According to CHGNet 0.3.0 (machine-learned potential), Mg1 O6 Pb2 Te1 [Fm-3m] (+1% biaxial strain in the (001) plane, other dimensions held) (remark: without LO-TO splitting) has a highest zone-center phonon of 687 cm⁻¹. As measured, unstrained Mg1 O6 Pb2 Te1 (Fm-3m) has a highest zone-centre phonon of 761 cm⁻¹ (powder, Raman).
According to r²SCAN, ordered Ta0.5Nb0.5C [P4/mmm] (remark: without LO-TO splitting) has a highest zone-center phonon of 601 cm⁻¹.
According to PBE, Cl1 Cu3 S3 Te1 [R3m] (-0.8% biaxial strain in the (0001) plane) (remark: without LO-TO splitting) has a highest zone-center phonon of 341 cm⁻¹. Experimentally, unstrained Cl1 Cu3 S3 Te1 (R3m) has a highest zone-centre phonon of 359 cm⁻¹ (powder, Raman).
At the MACE-MPA-0 (machine-learned potential) level, BaSrZr2O6 [Pmm2] (remark: without LO-TO splitting) shows a highest zone-center phonon of 746 cm⁻¹.
At the PBE level, InSe [I4/mcm] (on the lattice of InTe) (remark: without LO-TO splitting) shows a highest zone-center phonon of 205 cm⁻¹. Measurements on unstrained InSe (γ (3R), R3m) find a highest zone-centre phonon of 225 cm⁻¹ (single crystal, A1 nonpolar mode, Raman scattering).
At the PET-OMat-S+D3(BJ) (machine-learned potential) level, AlB5N5Sb [Cm] (remark: without LO-TO splitting) shows a highest zone-center phonon of 1397 cm⁻¹.
According to PET-MAD-S 1.6 (machine-learned potential), PaIr3 [Pm-3m] (+2.4% biaxial strain in the (001) plane, other dimensions held) (remark: without LO-TO splitting) has a highest zone-center phonon of 144 cm⁻¹.
At the SevenNet-l3i5 (machine-learned potential) level, Co5 Fe3 [Amm2] (remark: without LO-TO splitting) shows a highest zone-center phonon of 292 cm⁻¹.
At the rev-vdW-DF2 level, boron arsenide [P6_3/mmc] (-1% biaxial strain in the (0001) plane) (remark: without LO-TO splitting) shows a highest zone-center phonon of 845 cm⁻¹. Experimentally, unstrained BAs (zinc blende, F-43m) has a highest zone-centre phonon of 697.7 cm⁻¹ (single crystal, Raman spectroscopy).
At the PBE level, Ag1 Bi1 O2 [C2/c] (on the lattice of NaBiO2) (remark: without LO-TO splitting) shows a highest zone-center phonon of 440 cm⁻¹.
According to PET-OMAD-S (machine-learned potential), GaAlN2 [P3m1] (remark: without LO-TO splitting) has a highest zone-center phonon of 692 cm⁻¹.
According to optB88-vdW, 3R-molybdenum disulfide [R3m] (at 4 GPa) (remark: without LO-TO splitting) has a highest zone-center phonon of 456 cm⁻¹. Experimentally, MoS2 (P63/mmc) at ambient pressure has a highest zone-centre phonon of 470 cm⁻¹ (300 K, infrared reflectivity).
According to MACE-MPA-0+D3(BJ) (machine-learned potential), zirconium silicon sulfide [P4/nmm] (+2.4% biaxial strain in the (001) plane, other dimensions held) (remark: without LO-TO splitting) has a highest zone-center phonon of 322 cm⁻¹. As measured, unstrained ZrSiS (tetragonal PbFCl-type, P4/nmm) has a highest zone-centre phonon of 347 cm⁻¹ (single crystal, 300 K, Raman spectroscopy).
According to EAM (force field), Co1 Cu1 Ni1 [P3m1] (remark: without LO-TO splitting) has a highest zone-center phonon of 271 cm⁻¹.
At the PBEsol level, TiTaO4 [P-4m2] (remark: without LO-TO splitting) shows a highest zone-center phonon of 694 cm⁻¹.
At the PBE level, hcp scandium [P6_3/mmc] (remark: without LO-TO splitting) shows a highest zone-center phonon of 227 cm⁻¹. As measured, it has a highest zone-centre phonon of 230.5 cm⁻¹ (inelastic neutron scattering).
At the rVV10 level, Ga2 Ge2 Te5 [P-3m1] (on the lattice of Ge2Sb2Te5) (remark: without LO-TO splitting) shows a highest zone-center phonon of 154 cm⁻¹.
At the r²SCAN level, Bi2 In1 N3 [P-3m1] (remark: without LO-TO splitting) shows a highest zone-center phonon of 444 cm⁻¹.
At the PET-MAD-S 1.6 (machine-learned potential) level, ordered In0.5Sc0.5N [Pna2_1] (remark: without LO-TO splitting) shows a highest zone-center phonon of 606 cm⁻¹.
At the PET-MAD-S 1.6 (machine-learned potential) level, ordered Sn0.1Si0.9 [I-4m2] (+0.5% uniaxial strain along [001]) (remark: without LO-TO splitting) shows a highest zone-center phonon of 497 cm⁻¹.
At the PBE level, Li1 Mg1 [P-6m2] (+1.5% biaxial strain in the (10-10) plane) (remark: without LO-TO splitting) shows a highest zone-center phonon of 296 cm⁻¹.
At the SevenNet-l3i5+D3(BJ) (machine-learned potential) level, K4 O6 Sb1 Ta1 [P3] (-3% uniaxial strain along [0001]) (remark: without LO-TO splitting) shows a highest zone-center phonon of 786 cm⁻¹.
According to GFN1-xTB (tight binding), Mo1 Ni6 Si6 [P6/mmm] (+2.4% biaxial strain in the (0001) plane) (remark: without LO-TO splitting) has a highest zone-center phonon of 422 cm⁻¹.
According to BLYP+D3, cubic zinc telluride (+1.2% biaxial strain in the (001) plane) (remark: without LO-TO splitting) has a highest zone-center phonon of 178 cm⁻¹. In experiments on unstrained ZnTe (zinc blende, F-43m), the highest zone-centre phonon is 177 cm⁻¹ (single crystal, 300 K, off-resonance Raman).
At the PET-OMAD-S+D3(BJ) (machine-learned potential) level, ordered Sn0.5Si0.5C [P6_3mc] (-1.6% biaxial strain in the (0001) plane) (remark: without LO-TO splitting) shows a highest zone-center phonon of 897 cm⁻¹.
At the PET-OMat-S+D3(BJ) (machine-learned potential) level, Ga12P6As3BiSb2 [P1] (remark: without LO-TO splitting) shows a highest zone-center phonon of 352 cm⁻¹.
According to PBE, trigonal Cs3Sb2Br9 [P-3m1] (remark: without LO-TO splitting) has a highest zone-center phonon of 198 cm⁻¹. Experimentally, it has a highest zone-centre phonon of 210 cm⁻¹ (layered vacancy-ordered perovskite, powder, 300 K, Raman spectroscopy).
At the PET-MAD-S 1.6 (machine-learned potential) level, O8 Sn3 Ti1 [Immm] (-3% uniaxial strain along [100]) (remark: without LO-TO splitting) shows a highest zone-center phonon of 777 cm⁻¹.
According to SevenNet-0 (machine-learned potential), In2GaAlO6 [Cm] (remark: without LO-TO splitting) has a highest zone-center phonon of 715 cm⁻¹.
According to PBE+D3(BJ), S1 Se1 Sn1 [P6_3mc] (-0.75% biaxial strain in the (0001) plane) (remark: without LO-TO splitting) has a highest zone-center phonon of 323 cm⁻¹.
According to LDA, Nb3 W1 [P2/m] (remark: without LO-TO splitting) has a highest zone-center phonon of 247 cm⁻¹.
According to GFN1-xTB (tight binding), GeSi5 [P3m1] (remark: without LO-TO splitting) has a highest zone-center phonon of 445 cm⁻¹.